DFT results

[DFT-PBEsol] Ag2CuAl in #25: E_f = -0.07 eV/atom
[MACE-MPA-0 (machine-learned potential)] germanium carbide in #8: E_f = 0.69 eV/atom
[SevenNet-0 (machine-learned potential)] In2GaAs3 in #156: E_f = -0.25 eV/atom
[DFT (LDA)] Al3As2Sb in #156: E_f = -0.33 eV/atom
[MACE-MPA-0 (machine-learned potential)] HfZr4N5 in C2/m: E_f = -1.76 eV/atom
[MACE-MPA-0 (machine-learned potential)] ordered Ba0.5Ca0.5HfO3 in #123: E_f = -3.47 eV/atom
[DFT-PBE] Co2AlNi in #187: E_f = -0.06 eV/atom
[PBEsol+D3(BJ)] beryllium oxide in #216: E_f = -2.85 eV/atom [observed: BeO (α, P63mc): formation enthalpy = -145.4 kcal/mol (298 K)]
[optB88-vdW] Hf4S7Se in R3m (remark: doubtful: it includes the strain energy of another functional's geometry): E_f = -1.81 eV/atom
[optB86b-vdW] PdAgAuIn in #156: E_f = -0.10 eV/atom
[WC] Pb2Ti2P3Cl3 in #187 (remark: doubtful: it includes the strain energy of another functional's geometry): E_f = -0.64 eV/atom
[DFT-PBE] ordered Sn0.5Ge2.5N4 in #166: E_f = 0.15 eV/atom
[DFT-PBEsol] Ba2Hf2P3Cl3 in #187: E_f = -1.41 eV/atom
[PW91] ordered Cs0.5Rb0.5PbCl3 in #123 (remark: doubtful: it includes the strain energy of another functional's geometry): E_f = -1.55 eV/atom
[DFT-r2SCAN] rhodium aluminide in #156 (remark: doubtful: it includes the strain energy of another functional's geometry): E_f = -0.41 eV/atom [observed: RhAl (Pm-3m): formation enthalpy = -212.7 kJ/mol (powder, direct synthesis calorimetry)]
[DFT-r2SCAN] SnGe3O4 in Pm (remark: doubtful: it includes the strain energy of another functional's geometry): E_f = -1.23 eV/atom